ordered Ga₀.₅Al₀.₅N in No. 26 by r2SCAN (remark: doubtful: it includes the strain energy of another functional's geometry) => energy of formation -1.18 eV per atom
Ir4ZnAlB4 in C2/m by PBEsol => energy of formation -0.39 eV per atom
hafnium(IV) carbide in No. 186 by r2SCAN (remark: doubtful: it includes the strain energy of another functional's geometry) => energy of formation -0.60 eV per atom [observed: HfC (B1, Fm-3m): formation enthalpy = -230.3 kJ/mol (298 K)]
ordered Cs₀.₇₅K₀.₂₅NaSe in No. 215 by PET-OMAD-S (machine-learned potential) => energy of formation -0.94 eV per atom
germanium disulphide in No. 43 by PBEsol (remark: doubtful: it includes the strain energy of another functional's geometry) => energy of formation -0.34 eV per atom [observed: GeS2 (P21/c): formation enthalpy = -125 kJ/mol (at 298 K, by fluorine bomb calorimetry)]
ordered Mg₀.₅Zn₀.₅O in No. 166 by LDA => energy of formation -2.43 eV per atom
ordered Sr₃Si₀.₅Ge₀.₅O in No. 44 by MACE-MPA-0+D3(BJ) (machine-learned potential) => energy of formation -1.52 eV per atom
V₂CAs in No. 194 by r2SCAN => energy of formation -0.65 eV per atom
LaScBi₂Al₄O₁₂ in No. 111 by LDA (remark: doubtful: it includes the strain energy of another functional's geometry) => energy of formation -2.89 eV per atom
Ni₂Al₅ in No. 139 by SevenNet-0 (machine-learned potential) => energy of formation -0.38 eV per atom
V₂FePd in No. 123 by PBE => energy of formation -0.17 eV per atom
ordered TiSi₀.₇₅Ge₀.₂₅ in No. 69 by r2SCAN => energy of formation -0.50 eV per atom
As₃N₅ in No. 44 by SevenNet-0 (machine-learned potential) => energy of formation 0.62 eV per atom
ScTiB4 in Immm by r2SCAN (remark: doubtful: it includes the strain energy of another functional's geometry) => energy of formation -0.98 eV per atom
Si₄GeC₃ in No. 215 by MACE-MPA-0 (machine-learned potential) => energy of formation 0.15 eV per atom
CsAg₃S₂ in No. 12 by r2SCAN (remark: doubtful: it includes the strain energy of another functional's geometry) => energy of formation -0.52 eV per atom